Within diffusion Monte Carlo on cohesion (with LDA's fixed nodes), YAlO3 (space group Pnma) is found to have a DMC cohesive energy of 6.91 eV per atom.

Within DFT-r2SCAN, the lanthanum beryllium silicide LaBeSi (space group P63/mmc, hexagonal) is found to have a ρ_calc of 4.75 g cm⁻³, an E_coh per atom of 4.75 eV per atom and a density of states at the Fermi energy of 0.471 per eV per atom.

the rubidium platinum oxide Rb2PtO2 (space group Immm, orthorhombic) was studied in DFT-r2SCAN, where its net magnetization equals 0.00 μB/atom.

the nickel iridium silicide NiIr5Si2 (space group Fmm2, orthorhombic) was studied in DFT-r2SCAN, where its volume per atom equals 13.3 A^3/atom.

CuHg2AsS4 (space group Cm) was studied in r2SCAN+rVV10, where its net magnetization equals 0.00 μB/atom.

Within HSEsol, TlI (space group Fm-3m) is found to have a calculated Eg (direct) of 2.44 eV, a calculated band gap with SOC of 2.09 eV, a ρ_calc of 6.60 g cm⁻³ and a formation energy with respect to competing phases of -151 meV atom⁻¹. In the lab, TlI (Cmcm) shows a band gap of 2.8 eV and a band gap of 2.79 eV. In the lab, TlI (yellow rhombic, Cmcm) shows a density of 7.1 g/cm³.

Within r2SCAN+rVV10, Ag(IO3)2 (space group P21/c, monoclinic) is found to have a volume per atom of 17.5 A^3/atom.

Within DFT-r2SCAN, CoOsBe4 intermetallic (space group Imm2, orthorhombic) is found to have a formation energy from the elements of -0.23 eV per atom.

Within optB86b-vdW, Cs3Cl2 (space group R-3m) is found to have a ρ_calc of 2.95 g cm⁻³, a formation energy with respect to competing phases of 53 meV atom⁻¹ and a density of states at the Fermi energy of 0.25 per eV per atom.

Within r2SCAN linear response, MnFeO2 (space group P-3m1) (transition: Néel) is found to have a paramagnetic Curie temperature θp from linear-response theory of -55 K.

C40 titanium disilicide was studied in DFT-PBE, where its ρ_calc equals 4.06 g cm⁻³, its formation energy with respect to competing phases equals 21 meV atom⁻¹, its E_coh per atom equals 5.34 eV per atom and its density of states at the Fermi energy equals 0.43 per eV per atom. As measured, TiSi2 (C54, Fddd) has a density of 4.04 g/cm³.

the thorium zirconium oxide ThZrO4 (space group P-4m2, tetragonal) was studied in DD-r2SCANH with spin-orbit coupling, where its DD-r²SCANH direct–fundamental gap difference Eg,dir − Eg equals 0.11 eV.

the iron niobium bromide FeNbBr6 (space group C2, monoclinic) was studied in PBE+U, where its volume per atom equals 35.4 A^3/atom.

Sc(SO4)Br (space group C2/c, monoclinic) was studied in r2SCAN+rVV10, where its volume per atom equals 16.2 A^3/atom.

Within DFT-PBE, the hafnium rhenium silicide HfReSi (space group P-62m, hexagonal) is found to have a calculated energy gap of 0.00 eV.

Within DD-r2SCANH with spin-orbit coupling, LuHfN2Cl (space group P3m1, trigonal) is found to have a calculated energy gap of 3.56 eV.

Within DFT-r2SCAN, the cerium nickel silicide Ce3Ni6Si2 (space group Im-3m, cubic) is found to have a calculated energy gap of 0.00 eV.

Within DFT-PBE, Ca3MgCo2Ni6 intermetallic (space group Pm, monoclinic) is found to have a largest atomic magnetic moment of 1.44 Bohr magnetons, a magnetization of 0.28 T, a spin polarization ratio at the Fermi energy (absolute value) of 49 % and a lowest energy among non-FM spin configurations, referenced to FM of 33 meV per magnetic atom.

Within r2SCAN+rVV10, the bismuth gallium oxide BiGaO3 (space group Cm, monoclinic) is found to have a volume per atom of 12.8 A^3/atom.

Within r2SCAN+rVV10, yttrium hydroxide (space group R3c, rhombohedral) is found to have a net magnetization of 0.00 μB/atom.

Within DFT-PBE, BaNi2(AsO4)2 (space group R-3, rhombohedral) is found to have a volume per atom of 13.5 A^3/atom. In the lab, BaNi2(AsO4)2 (R-3) shows a volume of 12.82 Å³/atom (diffraction).

the calcium iron oxide CaFe11O16 (space group P-4m2, tetragonal) was studied in DFT-HSE06, where its largest atomic magnetic moment equals 3.97 Bohr magnetons and its magnetization equals 0.83 T.

Within HSEsol, tin telluride (space group Pnma, orthorhombic) is found to have a formation energy from the elements of -0.27 eV per atom. As measured, SnTe (Fm-3m) has a formation enthalpy of -60.7 kJ/mol (298 K).

Within DFT-r2SCAN, FePdF6 (space group P2/c) is found to have a ρ_calc of 4.56 g cm⁻³ and an E_coh per atom of 3.77 eV per atom.